First-principles data

MgAuPdZn (F-43m) was studied in WC, where its formation energy per atom equals -0.54 eV atom⁻¹.

BaTiMnP2O (Pmmm, orthorhombic) was studied in PBEsol, where its formation energy per atom equals -1.37 eV atom⁻¹.

Within PBEsol, ScPt2Ga (P63/mmc) is found to have an average DOS within approximately ±0.2 eV of the Fermi level of 0.566 states/eV per atom, a Voigt–Reuss–Hill shear modulus of 49.90 GPa, an E_VRH of 136.2 GPa, an elastic stiffness c11 of 240.7 GPa, an elastic stiffness c12 of 155.4 GPa and an elastic stiffness c13 of 116.5 GPa.

LaAl2GaN4 (Pmm2, orthorhombic) was studied in PET-MAD-S 1.6 (machine-learned potential), where its wavenumber of the lowest-lying optical phonon at the Brillouin zone centre (negative if imaginary) equals 107.2 1/cm.

Within r2SCAN+rVV10, HfTaNi4Si4 (Cmmm, orthorhombic) (15 GPa) is found to have an average DOS within approximately ±0.2 eV of the Fermi level of 0.502 states/eV per atom.

Ga5N4P (Imm2) was studied in PET-MAD-S 1.6 (machine-learned potential), where its average volume per atom equals 12.8 Å^3/atom.

SrAg5Zn (I-4m2) was studied in SevenNet-l3i5 (machine-learned potential), where its elastic stiffness c44 equals 15.02 GPa and its Poisson's ratio (Voigt–Reuss–Hill average) equals 0.404.

Measurements on unstrained InAs (F-43m) find a volume of 27.79 Å³/atom (diffraction). wurtzite indium(III) arsenide (+1.6% uniaxial strain parallel to [0001]) was studied in r2SCAN, where its average volume per atom equals 28.8 Å^3/atom.

Within SevenNet-l3i5 (machine-learned potential), RbMg2BO3Br2 (R32, rhombohedral) is found to have a bulk modulus B0 of 21 GPa.

Zr4C2SbS (P-6m2, hexagonal) was studied in r2SCAN+SOC, where its average volume per atom equals 16.8 Å^3/atom.

Within GAM, Cu2HgTiS4 (I-42m) is found to have an average volume per atom of 21.6 Å^3/atom.

Within rigid-ion Morse (force field), ordered Sr0.5Ca0.5Sc2O4 (F-43m, cubic) (+2.25% (110) biaxial strain) is found to have a wavenumber of the lowest-lying optical phonon at the Brillouin zone centre (negative if imaginary) of 141.1 1/cm.

Within r2SCAN+rVV10, ordered W0.75Mo0.25Se2 (P-6m2, hexagonal) (+2.4% (0001) biaxial strain) is found to have a calculated Eg^dir of 1.091 eV.

GdVO4 (gadolinium vanadate) (P4/nbm, tetragonal) was studied in TASK, where its maximum atom-resolved spin moment equals 6.752 Bohr magnetons.

CrBr2Cl (P1, triclinic) was studied in HSE06, where its maximum atom-resolved spin moment equals 2.945 Bohr magnetons.

YFeOSe2 (C2/m, monoclinic) was studied in HISS (remark: doubtful: the cell isn't fully relaxed), where its calculated band gap equals 0.00 eV.

Within HSE06, Y2NiIn (P4/mmm, tetragonal) (remark: doubtful: it includes the strain energy of another functional's geometry) is found to have a formation energy per atom of -0.49 eV atom⁻¹.

CsZnAs (C2/m, monoclinic) (1 GPa) was studied in PBEsol (remark: doubtful), where its static dielectric constant κ equals 11.7.

In experiments on ZrSi2 (Cmcm), the volume is 16.79 Å³/atom (diffraction). Within HSE06, ZrSi2 (zirconium disilicide) (Cmcm, orthorhombic) is found to have an average volume per atom of 16.5 Å^3/atom.

As measured, BaTiO3 (Amm2) has a highest zone-centre phonon of 532 cm⁻¹ (Raman scattering). Within PBEsol, orthorhombic perovskite barium titanium oxide (remark: without LO-TO splitting) is found to have a highest optical phonon frequency at Γ of 518 1/cm.

Within HSEsol+SOC, CuInSb (P3m1, trigonal) is found to have an average DOS within approximately ±0.2 eV of the Fermi level of 0.357 states/eV per atom and an average band velocity magnitude at EF of 11.79 10⁵ m/s.

CsRbAgSb (Ama2, orthorhombic) was studied in r2SCAN, where its lattice parameter a equals 6.719 Å, its cell parameter along the b axis equals 8.488 Å, its c lattice constant equals 11.35 Å, its theoretical density equals 4.597 g/cm3, its mean distance to the closest neighbouring atom equals 3.256 Å and its minimum first-shell distance around Ag equals 2.698 Å.

Within r2SCAN, LaAgCuZn3 (P-6m2, hexagonal) is found to have a ρ0 × λ (∥ c) of 11.96 10⁻¹⁶ Ω m².

Sc2SbTe (R-3m, rhombohedral) was studied in PBEsol, where its formation energy per atom equals -1.11 eV atom⁻¹.